Ag3NO3Se (R3c): calculated and measured properties

Lattice constant a. Calculations give 8.458 Å with DFT (r2SCAN), 8.583 Å with hybrid DFT (HSE06) and 8.365 Å with DFT-PBEsol. Experiment gives 8.462 Å (crystal structure determination).

Lattice constant c. Calculations give 11.81 Å with hybrid DFT (HSE06), 11.56 Å with DFT (r2SCAN) and 11.62 Å with DFT-PBEsol. Experiment gives 11.372 Å (α).